Simulation summary

[r2SCAN] chalcopyrite AgAlSe2 (No. 122): mean atomic volume = 24.6 A^3/atom; vs lab value: volume 23.83 Å³/atom (diffraction)